Br2CuLi, 2D form, uniaxial ΔL/L0 = +1% along the in-plane direction orthogonal to a shortest lattice vector; HSE06+D3(BJ); calculated band gap 4.04 eV
cubic TeZn, biaxial ε∥ = +1.6%, (001) plane; PBE0@PBE; calculated band gap 2.74 eV; vs measured: unstrained TeZn (sphalerite, F-43m): band gap = 2.25 eV (at Γ)
monoclinic AgI2NaO6 (Pc, #7); HSE; calculated band gap 3.49 eV
Co2InSb (P21); BLYP; calculated band gap 0.00 eV
rhombohedral AlBiO3 (R32, #155); HSE06@PBE; calculated band gap 2.14 eV
tetragonal LiPS4Zn (I-4, #82), under an applied pressure of 0.5 GPa; HSE06@PBE; calculated band gap 3.78 eV; vs measured: LiPS4Zn (I-4) at ambient pressure: optical gap = 3.38 eV (at an unstated temperature)
wurtzite MgTe, +3% biaxial (10-10) strain at constant perpendicular cell length; r2SCAN+SOC; calculated band gap 2.46 eV; vs measured: unstrained MgTe (β, wurtzite, P63mc): band gap = 3.49 eV (direct)
rhombohedral Cd2MgO6Zn3 (R3, #146); GGA-PBE; calculated band gap 0.67 eV
A15 Nb3Pt, under an applied pressure of 4 GPa; LAK; calculated band gap 0.00 eV; vs measured: Nb3Pt (A15, Pm-3n) at ambient pressure: band gap = 0 eV (a metal, no gap)
rhombohedral GaLiS2 (R3m, #160); HSE06@PBE; calculated band gap 1.71 eV; vs measured: GaLiS2 (orthorhombic Pna21): band gap = 4.15 eV (single crystal, optical absorption)
Cu2CoMnO4 (I-4m2), -0.5% biaxial strain in the (001) plane; GGA-PBEsol; calculated band gap 0.00 eV
trigonal Co3Fe2Ni (P3m1, #156), biaxial ε∥ = +1.5%, (11-20) plane; GGA-PBE; calculated band gap 0.00 eV
tetragonal HfO6Pb2Zr (P4/mmm, #123); HSE06@PBE; calculated band gap 3.51 eV
rhombohedral PdPtRb4 (R-3m, #166); PBEsol0; calculated band gap 1.77 eV
tetragonal BiOCl (P4/nmm), +2% uniaxial strain along [001]; DFT-LDA; calculated band gap 2.48 eV; vs measured: unstrained BiOCl (P4/nmm): band gap = 3.44 eV
trigonal C8GeSi7 (P3m1, #156); HSE06@PBE; calculated band gap 2.79 eV